DFT results

Measurements on NiGe (Pnma) find a volume of 13.40 Å³/atom (diffraction). Calculations on NiGe (space group P213) with DFT (PBEsol) yield an average volume per atom of 13 A^3/atom.
Calculations on Ag4AuSnSb2 (space group P-4m2) with DFT (PBEsol) yield an average volume per atom of 20 A^3/atom.
With r2SCAN meta-GGA, we obtain for Ta3NbMn2 (space group P4/mmm) an average volume per atom of 15 A^3/atom.
With PET-OMAD-S (machine-learned potential), we obtain for Y6Cu6In2Ge (space group C2/m) an average volume per atom of 20 A^3/atom.
With r2SCAN meta-GGA, we obtain for WRu2Si (space group P4/mmm) an average volume per atom of 13 A^3/atom.
Calculations on SrCa5Pt3Li3 (space group Cm) with r2SCAN meta-GGA yield an average volume per atom of 28 A^3/atom.
With HSE06 hybrid DFT, we obtain for AgCuIn2Se2Te2 (space group C2) an average volume per atom of 29 A^3/atom.
Calculations on Ni4Co2AuIn3 (space group Pm) with r2SCAN meta-GGA yield an average volume per atom of 16 A^3/atom.
Calculations on Co2PdSi2 (space group P4/mbm) with r²SCAN+rVV10 yield an average volume per atom of 11 A^3/atom.
Calculations on K2NaH3Cl6 (space group C2/m) with PET-OMAD-S (machine-learned potential) yield an average volume per atom of 28 A^3/atom.
Calculations on SrZnCl4 (space group I41/a) with PBEsol+D3(BJ) yield an average volume per atom of 24 A^3/atom.
Calculations on Ba2MgB2S6 (space group C2/m) with PET-MAD-S 1.6 (machine-learned potential) yield an average volume per atom of 23 A^3/atom.
Calculations on TaNbWSi6 (space group Fmm2) with r²SCAN+D3(BJ)-ATM yield an average volume per atom of 14 A^3/atom.
Calculations on Mg6Pt5Ag (space group P2/m) with PET-OMAD-S (machine-learned potential) yield an average volume per atom of 16 A^3/atom.
With PET-MAD-S 1.6 (machine-learned potential), we obtain for InZr5N4 (space group C2/m) an average volume per atom of 15 A^3/atom.
With DFT (PBEsol), we obtain for TlAlPo2 (space group I4/mcm) an average volume per atom of 32 A^3/atom.
In the lab, ZnSe (F-43m) shows a volume of 22.76 Å³/atom (diffraction). Calculations on ZnSe (space group Pmmn) with Stillinger-Weber (force field) yield an average volume per atom of 27 A^3/atom.
With DFT (PBEsol), we obtain for La3ZnAl3Si2 (space group P-62m) an average volume per atom of 22 A^3/atom.
With HSE06 hybrid DFT, we obtain for Ba2PdTe (space group Imma) an average volume per atom of 40 A^3/atom.
With DFT (PBEsol), we obtain for SrMgPt2Si2 (space group P-3m1) an average volume per atom of 19 A^3/atom.
Calculations on FePt2Au (space group R-3m) with PET-OMat-S (machine-learned potential) yield an average volume per atom of 15 A^3/atom.
With r²SCAN+SOC, we obtain for Ba2Pt4InSn (space group P-3m1) an average volume per atom of 26 A^3/atom.
With r2SCAN meta-GGA, we obtain for PdCu3Au (space group Cm) an average volume per atom of 14 A^3/atom.
With DFT (PBEsol), we obtain for MnFe7 (space group I4/mmm) an average volume per atom of 11 A^3/atom.
With DFT-LDA, we obtain for SrPb2O2Cl2 (space group C2/m) an average volume per atom of 22 A^3/atom.
Calculations on GaAl3Sb4 (space group Cm) with BEEF-vdW yield an average volume per atom of 31 A^3/atom.
Calculations on SrLaNSe (space group Pca21) with r2SCAN meta-GGA yield an average volume per atom of 27 A^3/atom.
Calculations on V3Ru (space group Fm-3m) with r2SCAN meta-GGA yield an average volume per atom of 13 A^3/atom.
With DFT (PBEsol), we obtain for Ti2TaGe2 (space group P4/mbm) an average volume per atom of 16 A^3/atom.
Calculations on HfTi2Al4 (space group I4/mmm) with PET-OMAD-S (machine-learned potential) yield an average volume per atom of 17 A^3/atom.
Experimentally, RbHgSbSe3 (P21/c) has a volume of 30.79 Å³/atom (diffraction). With HSE06 hybrid DFT, we obtain for RbHgSbSe3 (space group P21/c) an average volume per atom of 33 A^3/atom.
With HSE06 hybrid DFT, we obtain for Be2Zr (space group Cmmm) an average volume per atom of 14 A^3/atom.